Simulation summary

PBE0@PBE run on PbSnBr2I2 in R3m, neutral Br-on-I antisite (next to 3 Sn), 24-atom cell finished: computed maximum bandgap in the neighbourhood of the Fermi energy = 3.457 eV, computed ε(lowest unoccupied) − ε(highest occupied) = 3.457 eV
HSE run on CdSnCl6, ultrathin sheet finished: computed maximum bandgap in the neighbourhood of the Fermi energy = 4.365 eV, computed ε(lowest unoccupied) − ε(highest occupied) = 4.365 eV
PBEsol0 run on Zr3GeO8 in I-42m, Ta-for-Zr substitution (4-fold site), 1 of 6 replaced finished: computed maximum bandgap in the neighbourhood of the Fermi energy = 4.100 eV, computed ε(lowest unoccupied) − ε(highest occupied) = 1.864 eV, total magnetization of the cell = 1 Bohr magnetons, largest single-site spin moment (m_max) = 0.683 Bohr magnetons
HSEsol run on WMo3S5Se3 in Pm, Bi-for-Se substitution (next to 3 Mo), 1 of 6 replaced finished: computed maximum bandgap in the neighbourhood of the Fermi energy = 0.958 eV, computed ε(lowest unoccupied) − ε(highest occupied) = 0.000 eV
r²SCAN run on ordered GaP0.5As0.5 in Cm, biaxially strained by -0.75% in the (11-20) plane ({110} in cubic notation) finished: computed maximum bandgap in the neighbourhood of the Fermi energy = 1.449 eV, computed ε(lowest unoccupied) − ε(highest occupied) = 1.449 eV; vs experimental value: unstrained GaP0.5As0.5 (alloy, F-43m): band gap 2.05 eV
B3LYP run on ZnIn2Se4 in I-4, neutral Se interstitial, 35-atom cell finished: computed maximum bandgap in the neighbourhood of the Fermi energy = 2.041 eV, computed ε(lowest unoccupied) − ε(highest occupied) = 2.041 eV; vs experimental value: undoped ZnIn2Se4 (defect chalcopyrite, I-4): band gap 1.82 eV (298 K)
HSE06@PBE run on ordered Hf0.75Zr0.25O2 in Amm2 finished: computed maximum bandgap in the neighbourhood of the Fermi energy = 6.385 eV, computed ε(lowest unoccupied) − ε(highest occupied) = 6.385 eV
GGA-PBE run on ordered Al0.75Ga0.25N in Pm-3m, Sn-for-Ga substitution, 1 of 4 replaced finished: computed maximum bandgap in the neighbourhood of the Fermi energy = 1.556 eV, computed ε(lowest unoccupied) − ε(highest occupied) = 0.000 eV; vs experimental value: Al0.75Ga0.25N (alloy, wurtzite, P63mc): band gap 5.25 eV (film, 300 K, deep-UV photoluminescence)
GGA-PBE run on PbSnSTe in R3m, neutral S vacancy, 28-atom cell finished: computed maximum bandgap in the neighbourhood of the Fermi energy = 0.294 eV, computed ε(lowest unoccupied) − ε(highest occupied) = 0.294 eV
LDA run on alpha-Si3N4 in P31c finished: computed maximum bandgap in the neighbourhood of the Fermi energy = 4.568 eV, computed ε(lowest unoccupied) − ε(highest occupied) = 4.568 eV; vs experimental value: optical gap 5.6 eV (powder, diffuse reflectance edge)
HSE06@PBE run on Lu2CdS4 in I41/amd, neutral antisite S on the Cd sublattice, 28-atom simulation cell finished: computed maximum bandgap in the neighbourhood of the Fermi energy = 1.890 eV, computed ε(lowest unoccupied) − ε(highest occupied) = 1.890 eV; vs experimental value: undoped Lu2CdS4 (Fd-3m): band gap 2.5 eV (powder, 300 K, optical)
PBE+D3(BJ) run on In2Ga2SSe3 in P3m1 finished: computed maximum bandgap in the neighbourhood of the Fermi energy = 0.587 eV, computed ε(lowest unoccupied) − ε(highest occupied) = 0.587 eV